## YAuGa (#194)
r2SCAN results
average volume per atom: 20.8 Å3/atom

## ZrTiAl (P63/mmc)
r2SCAN results
average volume per atom: 18.5 Å3/atom

## RbSnH<sub>3</sub> (#62)
r2SCAN results
average volume per atom: 21.0 Å3/atom

## PtAu<sub>2</sub>Zn<sub>4</sub> (#65)
r2SCAN results
average volume per atom: 16.3 Å3/atom

## SrZn<sub>3</sub> (#62)
r2SCAN results
average volume per atom: 21.9 Å3/atom

## Mg4TiRh5 (P4/mmm)
r2SCAN results
average volume per atom: 14.7 Å3/atom

## NpPu<sub>2</sub>N<sub>3</sub> (#71)
r2SCAN results
average volume per atom: 15.2 Å3/atom

## SmTbGeCl<sub>2</sub> (#156)
r²SCAN+rVV10 results
average volume per atom: 26.8 Å3/atom

## La2Pd6Sb3 (P-62m)
r2SCAN results
average volume per atom: 21.8 Å3/atom

## Nb<sub>6</sub>PdSn (#65)
r2SCAN results
average volume per atom: 17.9 Å3/atom

## CaSc<sub>2</sub>Se<sub>3</sub> (#71)
r2SCAN results
average volume per atom: 21.9 Å3/atom

## KNpF<sub>8</sub> (#129)
r2SCAN results
average volume per atom: 14.6 Å3/atom

## Zr<sub>3</sub>MnCo<sub>7</sub>Ir (#160)
r2SCAN results
average volume per atom: 13.9 Å3/atom

## Na<sub>2</sub>Li<sub>3</sub>FeO<sub>4</sub> (#58)
r²SCAN+U results
average volume per atom: 10.7 Å3/atom

## CaSb2H2F14 (P21/c)
r2SCAN results
average volume per atom: 14.1 Å3/atom
lab value: volume 14.18 Å³/atom (diffraction)

## TbNiBC (#129)
r2SCAN results
average volume per atom: 12.1 Å3/atom